{"compound": "zinc blende ZnSe", "space_group": "F-43m, #216", "method": "PET-OMat-S+D3(BJ) (machine-learned potential)", "shear modulus (Hill average) [GPa]": 27.39, "Young's modulus (Hill average) [GPa]": 71.76, "elastic constant C11 [GPa]": 84.95, "elastic constant C12 [GPa]": 51.99, "elastic constant C44 [GPa]": 38.49, "Poisson's ratio (Hill average)": 0.310, "expt.": "shear modulus = 29.1 GPa, Young's modulus = 67 GPa (zincblende), C11 = 80.96 GPa (cubic, single crystal, 298 K), C12 = 48.8 GPa (cubic, 293 K), C44 = 44.1 GPa (298 K), Poisson's ratio = 0.28 (zinc blende)"}